At the HSE06 level, an Al1 As2 In4 Sb3(010) slab in Cm, no. 8 (d_slab = 4.5 Å) shows a calculated Eg of 1.95 eV. According to HSE06@PBE, Al1 As4 Ga4 P1 in Imm2, no. 44 has a calculated Eg of 1.76 eV. At the LDA level, a (001) film of Ti2Ag (about 12 Å thick, with Hf for the outermost Ti) shows a calculated Eg of 0.00 eV. According to PBE, gallium sesquioxide in R-3, no. 148 has a calculated Eg of 2.36 eV. In the lab, Ga2O3 (β, C2/m) shows a band gap of 4.8 eV (298 K). According to HSE06, an ordered In0.75Ga0.25N(11-20) slab in R3m, no. 160 (d_slab = 5.2 Å) has a calculated Eg of 1.43 eV. According to PW91, a Ge1 Se1 Sn2 Te2(11-20) slab in P3m1, no. 156 (d_slab = 8.5 Å) has a calculated Eg of 0.79 eV. At the HSE03 level, an ordered GaP0.6As0.4(11-20) slab in R3m, no. 160 (d_slab = 4.0 Å) shows a calculated Eg of 2.29 eV. As measured, bulk GaP0.6As0.4 (alloy, F-43m) has a band gap of 2.1 eV (300 K). At the HSE06+D3(BJ) level, SrCaH4 in Pmc21 shows a calculated Eg of 4.08 eV. At the HSE06@PBE level, a Cl4 K2 Mg1(100) slab in I4/mmm, no. 139 (d_slab = 4.9 Å) shows a calculated Eg of 6.04 eV. At the HSE06@PBE level, an As2 Ba1 Ga2(010) slab in P21/c, no. 14 (d_slab = 19.7 Å) shows a calculated Eg of 1.42 eV. According to PBEsol, a Cd3 S1 Se2(100) slab in I-4m2, no. 119 (d_slab = 4.3 Å) has a calculated Eg of 1.90 eV. According to rSCAN, Bi1 Ca4 O1 Sb1 in Cmcm, no. 63 has a calculated Eg of 1.16 eV. At the PBE0@PBE level, the (100) surface of K2S3 in Cmc21 (14.3 Å film) shows a calculated Eg of 3.16 eV. According to HSEsol, a Si2 Sn1(100) slab in I41/amd, no. 141 (H-terminated 8.2 Å slab) has a calculated Eg of 1.32 eV. At the HSE06@PBE level, a 2D sheet of Hf1 Se6 Sn2 in C2/m, no. 12 (1 monolayer) shows a calculated Eg of 0.99 eV. According to PBEsol, an Al3 As1 P2(11-20) slab in P3m1, no. 156 (d_slab = 9.8 Å) has a calculated Eg of 0.80 eV.